DFT results

BaCs$_2$Cl$_4$ (I4/mmm) by PET-OMat-S (machine-learned potential) -> volume 46.1 Å³/atom
In$_5$N$_2$PSb$_2$ (Imm2) by PBEsol -> volume 23.3 Å³/atom
FeVSb (P6$_3$/mmc) by r2SCAN (remark: doubtful) -> net magnetic moment 0.79 μB/atom
Zr$_2$As (I4/mmm) by PET-OMat-S (machine-learned potential) -> bulk modulus 120 GPa
AgTaSc (P4/nmm) by r2SCAN -> formation energy -0.10 eV/atom
AlInGa2O6 (Cm) by HSE06+D3(BJ) -> computed band gap 4.15 eV
Sr3GeO5 (P-43m) by HSE06 -> computed band gap 3.86 eV
Co$_3$ScB$_2$ (P6/mmm) by PBEsol -> volume 9.9 Å³/atom; vs expt.: volume 10.27 Å³/atom (diffraction)
Zn$_3$BeTeS$_3$ (R3m) by HSE12 -> lowest optical phonon at the zone centre (negative if imaginary) 82.44 cm⁻¹
AlGaP$_2$ (P$\bar{4}$m2) by PBEsol -> volume 20.3 Å³/atom
AlZnRhIr (F$\bar{4}$3m) by PET-MAD-S 1.6 (machine-learned potential) -> formation energy -0.77 eV/atom
Mg$_2$SrPAs (P3m1), in the CaMg$_2$PAs lattice by M08-HX -> computed smallest direct gap 4.973 eV
V$_2$Nb$_2$TiN$_5$ (P3m1) by PET-OMAD-S (machine-learned potential) -> shear modulus (Hill average) 202.8 GPa, Young's modulus (Hill average) 494.3 GPa, elastic constant C11 544.5 GPa, elastic constant C12 144.4 GPa, elastic constant C13 140.9 GPa, elastic constant C33 712.9 GPa
ZnCuPtBa (R3m) by SevenNet-l3i5 (machine-learned potential) -> formation energy -0.48 eV/atom
AlRbC$_2$O$_6$ (R$\bar{3}$) by PBEsol (remark: doubtful) -> hole mass (harmonic mean over directions) 3.898 m_e
CdZn$_2$MgS$_2$Se$_2$ (Pm) by r2SCAN -> lowest optical phonon at the zone centre (negative if imaginary) 50.69 cm⁻¹, mean electronic relative permittivity 5.381, long-wavelength refractive index (mean over directions) 2.320
MgCa$_5$S$_6$ (C2/m) by r2SCAN+D3(BJ)-ATM (remark: doubtful) -> mean electron effective mass 0.43 m_e
BN (P$\bar{6}$m2), at 3 GPa by HSE06 -> computed band gap 5.61 eV; vs expt.: BN (P-6m2) at ambient pressure: optical gap 6.04 eV (deep-UV cryogenic micro-photoluminescence of the exciton)
BiLaRb$_2$S$_4$ (P2/m), at 4 GPa by PBEsol (remark: without LO-TO splitting) -> highest zone-center phonon frequency 272 cm-1
BaSrAuBi (F-43m) by EV93 -> birefringence (extraordinary less ordinary index) 0.000
Ta$_2$BaF$_6$ (P$\bar{3}$1m) by PBEsol -> shear modulus (Hill average) 42.04 GPa, Young's modulus (Hill average) 110.2 GPa, elastic constant C11 172.1 GPa, elastic constant C12 79.05 GPa, elastic constant C13 60.65 GPa
cubic Ca3AsBr3 (Pm-3m) by r2SCAN -> lowest optical phonon at the zone centre (negative if imaginary) 45.38 cm⁻¹, mean lattice thermal conductivity at 300 K 2.840 W/(m K), mean lattice thermal conductivity at 300 K with a single isotope of each element 2.869 W/(m K)
Sn$_4$As$_7$N (R3) by r2SCAN -> lowest optical phonon at the zone centre (negative if imaginary) 12.48 cm⁻¹
MoV$_5$ (P$\bar{3}$m1) by r2SCAN+D3(BJ)-ATM -> volume 13.5 Å³/atom